NiPdSi4 (11-20) (R-3m, #166), 3.9 Å thick film by DFT (PBEsol) → work function 4.49 eV
NbW4 (I4/mmm), (110) surface, 6.7 Å film by DFT (r2SCAN) → density of states within about 0.2 eV of the Fermi level 0.917 states/eV per atom
AsNi2P (11-20) (P-6m2, #187), 7.0 Å thick film by rVV10 → work function 5.19 eV
TiS2 (P-3m1), sheet, 1 layer by PBE+D3(BJ) → mean distance to the nearest neighbour 2.417 Å, height between the outermost atoms 2.869 Å, lattice constant a 3.370 Å
In4Sb3As (P-43m) by revPBE+D3(BJ) (remark: doubtful: it includes the strain energy of another functional's geometry) → formation energy -0.01 eV/atom
AlFe3, film, in (110) orientation,, ca. 8 Å thick, outermost iron exchanged for lithium by DFT (PBE) → net magnetic moment 0.79 μB/atom
CeLaTe6 (Amm2) by PBE+D3(BJ) → volume 30.5 Å³/atom
AlInNSb (11-20) (P3m1, #156), 5.8 Å thick film by DFT (r2SCAN) → electron affinity 4.74 eV
IrSi2Ti (P21/m, #11) by DFT (PBEsol) → formation energy -0.69 eV/atom
Br3In, 2D sheet by DFT (PBEsol) → highest zone-centre vibration of the computed cell 220.9 cm⁻¹
Al2ILa2 (P63/mmc, #194), neutral lanthanum-on-aluminum antisite defect, 30-site supercell, all Δμ = 0 relative to the elemental phases by DFT (r2SCAN) → formation energy 2.81 eV
SSe3Sn2 (P21/m, #11), 2D sheet, 3 monolayers by PBEsol+D3(BJ) → hole mass (harmonic mean over directions) 0.364 m_e
AlB2 (11-20) (P6/mmm, #191), 4.5 Å thick film by DFT (PBEsol) → surface energy 2.46 J/m2
MgCdSSe (P3m1), (11-20) surface, 4.2 Å film by HSE06@PBE → calculated smallest direct gap 3.719 eV
Al2B4N5P (C222, #21) by DFT (PBEsol) → lattice constant a 4.031 Å, lattice constant b 12.28 Å, lattice constant c 4.024 Å
Co2IrNi (P3m1, #156), substitutional lithium on the nickel site, 25% Li-doped by SCAN → density of states within about 0.4 eV of the Fermi level 0.863 states/eV per atom, spin polarisation near the Fermi level -43.24 %, net spin moment of the cell 18.87 μB, largest spin moment on one atom 2.055 μB
L10 CoPt (1 0 1), 6.5 Å thick film by DFT (PBE) → work function 5.15 eV
SrSi2 (P4332), (001) surface, 6.6 Å film by SCAN → work function 3.43 eV
CdSe2Zn (11-20) (R3m, #160), 6.2 Å thick film by GLLB-SC → calculated smallest direct gap 3.023 eV; vs observed: bulk CdSe2Zn (alloy, F-43m): band gap 2.1 eV (experimental value quoted from Adachi's 2009 compilation)
cubic ClCsO4 (1 1 0) (F-43m, #216), 11.4 Å thick film by PET-OMat-S (machine-learned potential) (remark: doubtful: the cells may differ in a second way, such as a distortion that only some of them made, so their differences needn't come from the stated change) → surface energy 0.12 J/m2
PbSe (Cmcm, #63) by rev-vdW-DF2 → calculated smallest direct gap 0.737 eV; vs observed: PbSe (rocksalt, Fm-3m): smallest direct gap 0.29 eV (300 K, direct)
MnP-type PtSi (0 1 0), 9.1 Å thick film by DFT (PBE) → work function 4.96 eV; vs observed: PtSi (Pnma): work function 4.97 eV
IIn (Cmcm, #63), 2D sheet, 2 monolayers by PBE0@PBE → electron affinity 2.57 eV
InO7Si2Y (C2, #5) by MACE-MPA-0 (machine-learned potential) → bulk modulus 136 GPa
HfZrO4 (I-4m2) by DFT (PBE) → static dielectric constant 14.9; vs observed: Hf0.5Zr0.5O2 (alloy, mixed orthorhombic/tetragonal): static permittivity 36 (298 K, 10 nm ALD film, oxygen-rich (10 s ozone dose), 1 kHz, zero bias, small-signal capacitance)
tetragonal scheelite BiO4V (0 0 1), 8.7 Å thick film by PBE+U → surface energy 0.49 J/m2
alpha-Fe, substitutional nickel, 1 of 32 replaced by SevenNet-l3i5 (machine-learned potential) → substitution energy -0.19 eV
alpha-Zr (P63/mmc) by optB88-vdW → density of states within about 0.2 eV of the Fermi level 1.024 states/eV per atom
BaCO3 (11-20) (R3m, #160), 10.8 Å thick film by DFT (LDA) (remark: doubtful: it includes the strain energy of another functional's geometry) → surface energy 0.58 J/m2
Hg2STe (R3m, #160) by SevenNet-0 (machine-learned potential) → formation energy -0.13 eV/atom
Al6In2N12ScY3 (P31m, #157) by DFT (PBE) → volume 13.7 Å³/atom
InScSe3 (P3m1, #156) by DFT (LDA) (remark: doubtful) → mean electronic relative permittivity 9.346